Calculated properties

Calculations on beta-GaSe (P63/mmc) (-1.5% uniaxial strain along [1-100]) with r2SCAN+D3(BJ) yield a volume of 24.4 Å³ per atom. Experimentally, unstrained GaSe (P63/mmc) has a volume of 24.24 Å³/atom (diffraction). With HSE06, we obtain for Li5AgSb2O8 (P-4) (remark: doubtful) a hole mass (harmonic mean over directions) of 5.211 m_e. With r2SCAN+D3(BJ)-ATM, we obtain for InTaO4 (F-43m) a calculated band gap of 4.81 eV. Calculations on CaS2 (I4/mcm) with PBEsol yield an elastic Debye temperature of 445.0 K. With GW (G0W0@r2SCAN), we obtain for LiNbO3-type ZnSnO3 (R3c) a calculated band gap of 3.35 eV. Experimentally, it has a band gap of 3.4 eV. Calculations on La3CoSn (Pm-3m) with HSE06 yield a bulk modulus of 53 GPa. With PBEsol, we obtain for InMnGaF6 (P312) (-3% biaxial strain in the (0001) plane) a lowest optical phonon at the zone centre (negative if imaginary) of 52.49 cm⁻¹. With PBEsol, we obtain for Cd4SnTe5 (R-3m) a bulk modulus of 54 GPa. With r2SCAN-L, we obtain for CdHgS2 (P-4m2) (at 4 GPa) a volume of 24.6 Å³ per atom. Calculations on Mg3CdS2Te2 (Pm) (-1.5% biaxial strain parallel to (001)) with r2SCAN yield a lowest optical phonon at the zone centre (negative if imaginary) of 42.20 cm⁻¹, a mean electronic relative permittivity of 4.915 and a long-wavelength refractive index (mean over directions) of 2.217. Calculations on Al2S2IBr (P1) with PET-OMat-S+D3(BJ) (machine-learned potential) yield a volume of 27.6 Å³ per atom. Calculations on Sn2PbSi5 (P-42m) (-0.75% uniaxial strain along [001]) with r2SCAN+SOC (remark: doubtful: the gap is so narrow that the bands may be crossed or inverted) yield a calculated band gap of 0.11 eV. With PBEsol, we obtain for rock salt BaTe (Fm-3m) a static permittivity of 13.2. With PBEsol, we obtain for RhIrBaO6 (P312) a bulk modulus of 94 GPa. With PBE0+SOC, we obtain for CuCsSe (Cmcm) (remark: without LO-TO splitting) a top optical phonon of 326 cm⁻¹. With PBEsol, we obtain for BiSc2SbO8 (Immm) a volume of 12.3 Å³ per atom. With r2SCAN, we obtain for BiScBa2O6 (Fm-3m) an energy of formation of -2.68 eV per atom. With PBEsol+D3(BJ), we obtain for CaLiN (P4_2/mmc) a hole mass (harmonic mean over directions) of 0.563 m_e. With MACE-MPA-0 (machine-learned potential), we obtain for CdCaO2 (P3_121) (remark: without LO-TO splitting) a top optical phonon of 477 cm⁻¹. Calculations on Y2NiZnSi2 (Pmm2) with HSEsol yield a calculated band gap of 0.00 eV. With MACE-MPA-0 (machine-learned potential), we obtain for LuInO3 (Imma) a volume of 13.4 Å³ per atom. With HSE06, we obtain for Au2LaSi2 (I4/mmm) a density of states within about 0.2 eV of the Fermi level of 0.319 states/eV per atom. Calculations on Sn2SrSe3 (P-3m1) (at the lattice parameters of CaSn2Se3) with HSE06 yield a calculated band gap of 0.59 eV. Calculations on SnGe3Te8 (P-4) with PBEsol yield an energy of formation of 0.02 eV per atom.